{"formula": "CsKO", "sg": "P4/nmm, No. 129", "xc": "hybrid DFT (HSE06)", "calculated band gap [eV]": 2.86}
{"formula": "Cd₈Te₇Cl₂", "sg": "Cm, No. 8", "xc": "r2SCAN+rVV10", "calculated band gap [eV]": 1.12}
{"formula": "Nb₂Pd₃S₈", "sg": "Pbam, No. 55", "xc": "hybrid DFT (HSE06)", "calculated band gap [eV]": 1.25}
{"formula": "Ag₅Cu₃S₄", "sg": "R3̄m, No. 166", "xc": "hybrid DFT (HSE06)", "calculated band gap [eV]": 1.30}
{"formula": "CsHgBO₃", "sg": "P2₁3, No. 198", "xc": "an optimally tuned hybrid with spin-orbit coupling", "calculated band gap [eV]": 2.76}
{"formula": "NaTl₂GaF₆", "sg": "R3̄m, No. 166", "xc": "hybrid DFT (HSE06)", "calculated band gap [eV]": 6.02}
{"formula": "LiSc(CN₂)₂", "sg": "C2/m, No. 12", "xc": "rev-vdW-DF2", "calculated band gap [eV]": 2.28}
{"formula": "Mg₂NiGeO₅", "sg": "Cm, No. 8", "xc": "DFT (r2SCAN)", "calculated band gap [eV]": 2.51}
{"formula": "ordered In₁.₅Al₀.₅Se₃", "sg": "Pm, No. 6", "xc": "GW (G₀W₀@r2SCAN)", "calculated band gap [eV]": 1.72}
{"formula": "Ac2O2Te", "sg": "I4/mmm", "xc": "an optimally tuned hybrid with spin-orbit coupling", "calculated band gap [eV]": 3.21}
{"formula": "wurtzite AlSb", "xc": "r2SCAN+rVV10", "calculated band gap [eV]": 1.39, "experiment": "AlSb (zincblende, F-43m): band gap 1.65 eV"}
{"formula": "Mg3WO6", "sg": "R3", "xc": "r2SCAN+rVV10", "calculated band gap [eV]": 3.76}
{"formula": "NaTlTeO3", "sg": "P31", "xc": "DD-r2SCANH with spin-orbit coupling", "calculated band gap [eV]": 3.52}
{"formula": "BaAg2S2", "sg": "P-3m1", "xc": "r2SCAN+rVV10", "calculated band gap [eV]": 1.35}
{"formula": "zabuyelite (Li₂CO₃)", "sg": "C2/c, No. 15", "xc": "hybrid DFT (HSE06)", "calculated band gap [eV]": 7.20, "experiment": "optical gap 7.5 eV (roughly, between 7.1 and 7.6 eV by the onset's assumed shape, at 295 K, by reflection electron energy loss spectroscopy)"}
{"formula": "Li₂InBi", "sg": "Fm3̄m, No. 225", "xc": "r2SCAN+rVV10", "calculated band gap [eV]": 0.00}
{"formula": "LiAlP₂S₆", "sg": "P3̄1c, No. 163", "xc": "hybrid DFT (HSE06)", "calculated band gap [eV]": 3.69}
{"formula": "CsHBr₂", "sg": "Immm, No. 71", "xc": "hybrid DFT (HSE06)", "calculated band gap [eV]": 5.62}
{"formula": "KC₄N₃", "sg": "P1̄, No. 2", "xc": "DFT (r2SCAN)", "calculated band gap [eV]": 4.18}
{"formula": "Pd₂CuHg", "sg": "I4/mmm, No. 139", "xc": "DFT (r2SCAN)", "calculated band gap [eV]": 0.00}
{"formula": "BiGaSe₃", "sg": "Cm, No. 8", "xc": "hybrid DFT (HSE06)", "calculated band gap [eV]": 2.04}
{"formula": "RbNaTe", "sg": "P4/nmm, No. 129", "xc": "r2SCAN+rVV10", "calculated band gap [eV]": 2.53}
{"formula": "Y(SeO₃)F", "sg": "P2₁/m, No. 11", "xc": "hybrid DFT (HSE06)", "calculated band gap [eV]": 5.61}
{"formula": "BaRhPd", "sg": "Imma, No. 74", "xc": "DFT (r2SCAN)", "calculated band gap [eV]": 0.00}